Computed values

* Ni2SiO4 (Fd-3m, No. 227), (001)-plane biaxial strain: +3%, cell clamped out of plane: r²SCAN+rVV10 maximum site-projected spin moment 1.674 μB; vs expt.: unstrained Ni2SiO4 (Pnma): ordered moment = 2.03 μB (for Ni, 2 K, neutron powder diffraction)
* CrSBr (Pmmn), on the lattice of CrSCl: rev-vdW-DF2 maximum site-projected spin moment 2.853 μB; vs expt.: unstrained CrSBr (orthorhombic FeOCl-type, Pmmn): ordered moment = 3.09 μB (for Cr, 1.8 K, neutron powder diffraction)
* NiO (R-3m, No. 166), under uniaxial strain of +1.5% in the [1-100] direction: TM maximum site-projected spin moment 1.462 μB; vs expt.: unstrained NiO (rhombohedral, R-3m): ordered moment = 2 μB (for Ni, neutron diffraction)
* VTe (Cmcm, No. 63): DFT-LDA maximum site-projected spin moment 2.355 μB
* CoNiF5 (C2/c, No. 15): PBE+U maximum site-projected spin moment 3.230 μB
* Ba2Ni3Sb2O2 (I4/mmm, No. 139): WC (remark: doubtful) maximum site-projected spin moment 0.629 μB
* Cr3Pd (Pm-3n, No. 223), fixed V3Pd cell: GGA-PBEsol maximum site-projected spin moment 0.000 μB
* CsRb2MnO4 (I-42m), at 1.5 GPa: LAK maximum site-projected spin moment 1.749 μB
* CrAl (Fd-3m): r²SCAN+rVV10 maximum site-projected spin moment 2.832 μB
* VZrPt2S8 (P3m1, No. 156), at p = 0.5 GPa: HSE06+D3(BJ) maximum site-projected spin moment 1.261 μB
* SrCrF6 (R-3m, No. 166): r2SCAN meta-GGA maximum site-projected spin moment 2.020 μB
* Mg4MnSTe4 (I-4, No. 82): LAK maximum site-projected spin moment 4.394 μB
* Mg2Pt9Ir (P4/mmm, No. 123): PBEsol+SOC (remark: doubtful) maximum site-projected spin moment 0.335 μB
* Sr3Cu2Fe2O5Se2 (I4/mmm, No. 139): PBEsol+U maximum site-projected spin moment 4.271 μB; vs expt.: ordered moment = 3.6 μB (for Fe, 2 K, neutron powder diffraction)
* NdRh3B (Pm-3m, No. 221): WC maximum site-projected spin moment 2.929 μB
* K2PbMnV2O8 (P-3m1, No. 164): PBEsol+SOC maximum site-projected spin moment 4.391 μB, maximum absolute site-resolved orbital moment m_orb 0.004 μB
* BaSrZrMnO6 (F-43m), spins parallel: GGA-PBEsol maximum site-projected spin moment 2.344 μB
* IrAlO4 (Pmmm, No. 47), Pmmm configuration, 50% heteroatomic pairs: HSE06 hybrid DFT (remark: doubtful) maximum site-projected spin moment 0.858 μB
* C12H10CuN12 (P-1, No. 2), +0.75% biaxial strain parallel to (001): r²SCAN+D4 maximum site-projected spin moment 0.679 μB
* MnReIr8 (P4/m, No. 83), spiral magnetic structure, 120° turn angle: GGA-PBEsol maximum site-projected spin moment 2.400 μB, mean density of states in a window of roughly ±0.4 eV centred on EF 0.889 states/eV per atom
* CaLa2MnO6 (R-3): HSE06 hybrid DFT maximum site-projected spin moment 2.747 μB
* MgNiSn2O6 (R3), spins ferromagnetic: MS2 maximum site-projected spin moment 1.699 μB
* Cd3MnS3Se (Amm2, No. 38): PBEsol+SOC maximum site-projected spin moment 4.255 μB, maximum absolute site-resolved orbital moment m_orb 0.003 μB
* CrNi6P (P4/mmm, No. 123): r2SCAN meta-GGA maximum site-projected spin moment 2.977 μB